First-principles data

[DFT (PBEsol)] Au2Br3Cs6I (#5): average high-frequency dielectric constant = 3.070, mean long-wavelength refractive index = 1.752
[DFT (LDA)] Sr2GeSe4 (Ama2), -2.25% biaxial strain in the (001) plane: calculated E_gap = 1.6 eV; vs expt.: unstrained Sr2GeSe4 (Ama2): band gap 2.0 eV (optical)
[hybrid DFT (HSE06)] Br4I2Rb2S (#12): calculated Eg (direct) = 1.884 eV
[DFT (r2SCAN)] Ir-Pt-Rh compound IrPtRh2 (#10): density of states within about 0.4 eV of the Fermi energy = 1.341 states/eV per atom, Γ-point frequency of the computational cell's topmost phonon branch = 231.0 cm-1, mixing energy relative to IrRh and PtRh in the R-3m structure = 30.03 meV atom⁻¹
[hybrid DFT (HSE06)] Cs3RbAu2P2 (Pm): directional harmonic mean hole mass ⟨1/mh*⟩⁻¹ = 0.987 m0
[DFT (r2SCAN)] NaCaYF6 (P3): arithmetic mean of the Voigt and Reuss shear moduli = 48.84 GPa, VRH Young's modulus = 123.8 GPa, C11 = 147.3 GPa, C12 = 54.47 GPa, C13 = 59.45 GPa
[PET-OMat-S (machine-learned potential)] cubic zirconium(IV) nitride, -1% biaxial strain parallel to (001): atomic volume = 11 A^3/atom; vs expt.: unstrained Zr3N4 (I-43d): volume 10.94 Å³/atom (diffraction)
[DFT (PBEsol)] potassium lithium zinc telluride KLiZnTe2 (#119): lowest zone-centre optic mode frequency (negative when imaginary) = 69.51 cm-1, average high-frequency dielectric constant = 6.398, κl,avg (300 K) = 1.066 W/mK, 300 K lattice thermal conductivity (LTC) transverse to the c axis = 1.283 W/mK, lattice thermal conductivity parallel to c (300 K) = 0.631 W/mK, isotopically pure lattice thermal conductivity κ_pure at 300 K, averaged over x, y and z = 1.088 W/mK
[DFT (PBEsol)] Mg-Sc-In-Ga compound MgScInGa (#47) (remark: without LO-TO splitting): highest optical phonon frequency at Γ = 284 cm-1
[DSH] F6NO2V (#65), at 2 GPa: calculated E_gap = 8.0 eV
[HISS] CdSeTe3Zn3 (#38): calculated E_gap = 1.5 eV
[hybrid DFT (HSE06)] LiHfRhSn (F-43m): atomic volume = 16 A^3/atom
[vdW-DF2] SrSnSeO6 (P312) (remark: without LO-TO splitting): highest optical phonon frequency at Γ = 603 cm-1
[DFT (r2SCAN)] SrAg2O2 (I41/amd) (remark: without LO-TO splitting): highest optical phonon frequency at Γ = 538 cm-1
[AM05] silver lanthanum molybdate (#82), at 5 GPa: calculated Eg (direct) = 2.346 eV
[DFT (r2SCAN)] MgZn3Se4 (P-43m): directional harmonic mean hole mass ⟨1/mh*⟩⁻¹ = 0.340 m0